DFT results

Wadsley–Roth Nb9VO25, Ti-on-Nb substitution by r²SCAN, against HSE06's band edges → donor ionization energy 2.17 eV, acceptor level above the VBM 1.34 eV, ionization energy of the deepest defect level, measured from the nearer band edge 1.34 eV
orthorhombic ordered SiSe0.5S0.5 [Pmc21] by HSE06 → calculated smallest direct gap 1.44 eV
orthorhombic Rh5Sn(131) surface [Cmmm] by r2SCAN (remark: on (131), next to Rh) → r2SCAN H2O* dissociation barrier 0.90 eV, r2SCAN activation energy for H2O dissociation from the gas phase 0.41 eV, EFS(H2O dissociation, adjacent fragments, r²SCAN) -0.62 eV, TS energy for H2O bond scission calculated with the r2SCAN meta-GGA 0.411 eV
MnFeB2 [P21/m] by r2SCAN → density 6.67 g/cm³, formation energy with respect to competing phases 23 meV per atom, crystal binding energy relative to isolated atoms 5.43 eV/atom, total density of states (TDOS) at EF 0.41 per eV per atom
Mg2ZnTe3 [Cc] by an optimally tuned hybrid (PBE-based, with a spin-orbit correction) → calculated Eg^dir − Eg (optimally tuned hybrid) 0.00 eV
HfZr2C2 [C2/m] by PBEsol → incompressibility 171 GPa
cubic Sr2AlWO6 [Fm-3m], neutral O vacancy by r2SCAN → vacancy-induced Δμ_tot 2 μ_B
tetragonal Hf2Ge [I4/mcm] by r²SCAN+rVV10 → calculated Eg 0.0 eV [lab value: band gap = 0 eV (metallic, no gap)]